Calculated properties

According to PBEsol, a neutral Mg-on-In antisite (site 1 of 2) in MgRh4In3 (I4/mmm) (32-atom cell) has a density of states within about 0.4 eV of the Fermi level of 0.271 states/eV per atom. According to HSE06, Sb at the Se position (Sb_Se) (site 5 of 6) in a sheet of ordered PtS0.5Se1.5 (with 8.33% antimony) has a calculated widest gap near the Fermi level of 1.431 eV and a calculated gap between filled and empty levels of 0.000 eV. At the LDA+U level, the (001) facet of MnKF3 (P2_1/m, #11) (slab thickness = 8.8 Å) (remark: not the ground state) shows a largest spin moment on one atom of 4.657 μB. According to PET-MAD-S 1.6 (machine-learned potential), the (110) surface of KTaN2 (I-42d) (4.1 Å film) has a surface energy of 1.77 J/m². According to PBEsol+DMFT, Al7Ni4CoPt2 (Pm, #6) has a largest lasting moment of a d shell in the paramagnet of 0.337 μB, a largest instantaneous moment of a d shell of 1.344 μB and a mass enhancement of the quasiparticles of 1.285. At the PBEsol level, the (100) surface of MgLaIrGe2 (I-4m2) (6.2 Å film) shows a surface energy of 1.43 J/m². According to r2SCAN+D4, a neutral N vacancy (site 2 of 8) in In3GaAl4N8 (Cm) (32-atom cell, from the pure elements) has a defect formation energy of 4.35 eV. At the r2SCAN+D3(BJ) level, Bi at the Se position (Bi_Se) (site 5 of 8) in ordered Ga0.75Al0.25Se (P3m1, #156) (1 of 24 replaced) shows a substitution energy of 2.55 eV. At the PBEsol level, a neutral Fe vacancy (V_Fe) in FeNa3F6 (P2_1/c, #14) (40-atom supercell, elemental reference states) shows a defect formation energy of 8.26 eV. According to MS-PBEl, Cd at the In position (Cd_In) in InZr4Ge (P4/mcc, #124) (with 12.5% cadmium) (remark: doubtful) has a density of states within about 0.4 eV of the Fermi level of 0.854 states/eV per atom. According to r²SCAN, Co5MoTi6 (Immm, #71) (remark: doubtful) has an energy of formation of -0.37 eV per atom. According to PBEsol+D3(BJ), Sn2Ag2Ca (Fmmm, #69) has a density of states within about 0.4 eV of the Fermi level of 0.385 states/eV per atom. At the PBEsol level, the (100) surface of CdHg2STe2 (Imm2) (4.5 Å film) shows an ionization potential of 5.07 eV. According to vdW-DF3-opt1, the (001) surface of Na4SnSe4 (P-421c) (10.9 Å film) has an ionization potential of 5.81 eV. According to PBEsol, the (001) facet of Se (Cmcm, #63) (slab thickness = 11.3 Å) has a calculated band gap of 0.00 eV. When bulk Se (P3121) is measured, the band gap is 1.86 eV. According to PBEsol, SnGe2SSe2 (P3m1, #156) (remark: doubtful: it relaxed to a cell whose proportions differ from the given one's by over 8%) has an energy of formation of -0.31 eV per atom. At the r²SCAN level, a neutral In vacancy (V_In) in SnIn2Ag8 (P-1, #2) (33 atoms per supercell) shows a mean outward shift of the defect site's first shell of neighbours of -0.064 Å and a largest shift of a host atom of 0.125 Å. At the PET-MAD-S 1.6 (machine-learned potential) level, Ba2GeNAs (P2_1/m, #11) shows a bulk modulus of 44 GPa. According to HSE06, the (001) surface of Ta5Mo2 (I4/mmm) (11.4 Å film) has a calculated band gap of 0.00 eV. At the HSE06+D3 level, a two-dimensional structure of ScLiI4 (C2/m, #12) (4 layers thick) shows an ionization potential of 6.76 eV. At the optPBE-vdW level, the (110) facet of AlCuCoIr (F-43m, #216) (slab thickness = 4.1 Å) shows a density of states within about 0.2 eV of the Fermi level of 1.306 states/eV per atom, a spin polarisation near the Fermi level of -64.49 % and a largest spin moment on one atom of 1.606 μB. According to r2SCAN+rVV10, Cu at the In position (Cu_In) in corundum-type In2S3 (1 of 12 replaced) has a substitution energy of 2.76 eV. At the PBEsol level, Cd substituting for Mg in MgGd3O (R-3m) (1 in 6) shows a density of states within about 0.4 eV of the Fermi level of 1.202 states/eV per atom, a spin polarisation near the Fermi level of -0.53 %, a net spin moment of the cell of 0.115 μB and a largest spin moment on one atom of 6.969 μB. According to HSE06+D3(BJ), a sheet of MgZnBi (C2/m) (3 layers) has a density of states within about 0.2 eV of the Fermi level of 0.154 states/eV per atom. At the r2SCAN+D3(BJ)+SOC level, In3Ga2As3Sb2 (Imm2) (remark: doubtful: the gap is so narrow that the bands may be crossed or inverted) shows a calculated smallest direct gap of 0.056 eV. According to PET-OMAD-S (machine-learned potential), neutral Au on the Rh site (Au_Rh) in Zn3Au2Rh (P4/mmm, #123) (24-atom supercell, elemental reference states) has a defect formation energy of 0.45 eV. According to EAM (force field), Au (C2/m) has a volume of 17.0 Å³ per atom. Experimentally, Au (Fm-3m) has a volume of 16.88 Å³/atom (293 K, diffraction). According to vdW-DF-cx, the (110) surface of Hf3Fe2In (P4/mmm) (12.9 Å film) (remark: doubtful: it includes the strain energy of another functional's geometry) has a surface energy of 2.13 J/m². At the r²SCAN level, Cu at the Si position (Cu_Si) in epsilon-FeSi (P2_13, #198) (1 of 16 replaced) (remark: doubtful: the moment doesn't fit the electron count, so bands are partly filled on this k-mesh) shows a net spin moment of the cell of 20.55 μB and a largest spin moment on one atom of 2.187 μB. According to PBEsol, Au4PtY5 (P4/mmm, #123) has a volume of 22.0 Å³ per atom. At the vdW-DF3-opt1 level, the (110) facet of RhRuTi2 (Fm-3m, #225) (slab thickness = 10.8 Å) (remark: doubtful: it includes the strain energy of another functional's geometry) shows a surface energy of 2.28 J/m². At the PBEsol level, Rh2Co5Ni (R3m) shows a volume of 11.4 Å³ per atom.